Calculated properties

r²SCAN gives the (010) surface of Na3In2CoO6 (space group C2/m) (4.7 Å film) a valence band maximum below the vacuum level of 3.87 eV.
LAK predicts that TiHfSe₂Te₂ (space group P3m1, no. 156) (remark: doubtful) has a density of states N(E) averaged over approximately EF ± 0.4 eV of 0.219 states/eV per atom.
PET-OMat-S (machine-learned potential) gives the AlZnMn₂ (110) surface (space group P4/mmm, no. 123) (7.7 Å slab) an E_surf of 1.67 J/m^2.
optB88-vdW gives In₂Au₃Ag₃ (space group Pmm2, no. 25) an E_form of 0.02 eV per atom.
MACE-MPA-0 (machine-learned potential) predicts that RhHfGe (space group P-62m, no. 189) has a cell volume per atom of 16.6 Å3/atom.
r²SCAN gives a neutral Ag vacancy in AgTaS3 (space group Cmcm) (30-atom cell) a density of states N(E) averaged over approximately EF ± 0.4 eV of 0.226 states/eV per atom.
revPBE+D3 gives the (0001) surface of A-type Lu2O3 (space group P-3m1) (11.5 Å film) (remark: doubtful: it includes the strain energy of another functional's geometry) an E_surf of 1.07 J/m^2.
GGA-PBE predicts that ilmenite-type magnesium metasilicate has a lattice parameter a of 4.782 angstrom, a cell length c of 13.70 angstrom, a volumetric mass density of 3.686 g/cm³, an avg. NN distance rNN of 1.829 angstrom and an average distance from Si to its 6 nearest neighbors of 1.815 angstrom. Measurements on it find a = 4.72, c = 13.52 Å (ilmenite) and a density of 3.8 g/cm³ (akimotoite).
GGA-PBEsol gives the (100) surface of SiGe (space group Iba2) (10.2 Å film, hydrogen-capped) a distance between the slab's top and bottom atomic planes, not counting H of 7.955 angstrom and a shortest distance between non-H atoms of 2.367 angstrom.
HSE06@PBE predicts that a sheet of α-GeSe (space group Pnma) (4 layers) has a valence band maximum below the vacuum level of 4.83 eV. Experiment gives GeSe (orthorhombic (GeS-type, Pnma)) an ionisation energy of 5.47 eV (photoemission).
PET-OMat-S (machine-learned potential) predicts that Bi2LaFeO6 (space group R3) has a cell volume per atom of 15.4 Å3/atom.
PBE+D3(BJ) gives W₂Nb₂S₅Te₃ (space group Cm, no. 8) an average distance from W to its 3 nearest neighbors of 2.409 angstrom and an average distance from Nb to its 3 nearest neighbors of 2.433 angstrom.